DFT results

Y2HfTaZn12 (space group P-6m2) / MACE-MPA-0 (machine-learned potential) / elastic stiffness coefficient c44: 40.28 GPa / ν_VRH: 0.317 / polycrystalline longitudinal sound velocity: 3.931 km s⁻¹ / aggregate shear-wave velocity VS: 2.037 km s⁻¹ / elastic-constant Debye temperature TD: 264.9 K
L10 FePd, spins up-up-down / LDA / average DOS within approximately ±0.4 eV of the Fermi level: 1.454 states/eV per atom / spin polarization near EF: -7.08 % / max. atomic spin moment ms: 2.576 μ_B / energy referenced to the calculation started from parallel spins: 163.6 meV per Fe atom [expt.: FePd (P4/mmm): ordered moment 3.01 μB (for Fe, extrapolated from room temperature to 0 K, by neutron diffraction)]
Ba₂O₁₀P₂U (space group C2/m), +2.25% biaxial strain in the (100) plane / PET-MAD-S 1.6 (machine-learned potential) / volume: 16.1 Å³/atom [expt.: unstrained Ba2O10P2U (C2/m): volume 15.35 Å³/atom (293 K, diffraction)]
Cu₂O₂SnTe (space group Imm2) / r²SCAN / calculated density: 6.531 g/cm³ / mean nearest-neighbour (NN) spacing: 2.105 Å / lattice parameter a: 3.808 Å / unit-cell edge length b: 10.91 Å / c lattice constant: 4.963 Å / avg. NN distance at the O site (4 neighbors): 2.084 Å
Ge₂H₆Zn (space group P2₁/c) / rVV10 / direction-averaged hole mass mh (harmonic mean): 1.012 m0
FeRh₄SnZn₂ (space group P4/mmm) / LDA (remark: without LO-TO splitting) / maximum zone-center phonon frequency (no LO-TO splitting): 258 1/cm
Pd₂Te (space group P6₃/mmc) / GGA-PBEsol / bulk modulus K: 131 GPa
ordered Sn₀.₅Ge₂.₅N₄ (space group F-43m), on the lattice of SnSi5N8 / PET-OMAD-S (machine-learned potential) / bulk modulus K: 409 GPa